rVV10 predicts that ZrPbPtS6 in P3m1, No. 156 (remark: without LO-TO splitting) has a highest zone-center phonon of 313 cm⁻¹.
r²SCAN+D4 gives KInO2 in P63/mmc, No. 194 (under biaxial strain of -1% in the (11-20) plane) (remark: without LO-TO splitting) a highest zone-center phonon of 525 cm⁻¹.
r2SCAN gives 2H-SiC in P63mc (+0.8% uniaxial strain along [1-100]) (remark: without LO-TO splitting) a highest zone-center phonon of 845 cm⁻¹. Measurements on unstrained SiC (3C (zinc blende), F-43m) find a highest zone-centre phonon of 797.5 cm⁻¹ (292 K, FTIR reflectance).
rVV10 gives PCl3 in P-1, No. 2 (remark: without LO-TO splitting) a highest zone-center phonon of 469 cm⁻¹.
PBEsol predicts that In4Al3As2Sb5 in R3m (+3% uniaxial strain along [0001], other dimensions held) (remark: without LO-TO splitting) has a highest zone-center phonon of 327 cm⁻¹.
PET-OMAD-S (machine-learned potential) predicts that Cs2PtP2 in Cmcm, No. 63 (remark: without LO-TO splitting) has a highest zone-center phonon of 497 cm⁻¹.
PBEsol predicts that TiZrNb2Si2 in I4mm (remark: without LO-TO splitting) has a highest zone-center phonon of 394 cm⁻¹.
r²SCAN+D4 gives LaLuCu2O2Se2 in P4mm, No. 99 (uniaxial strain ε = -1.6% along [100]) (remark: without LO-TO splitting) a highest zone-center phonon of 510 cm⁻¹.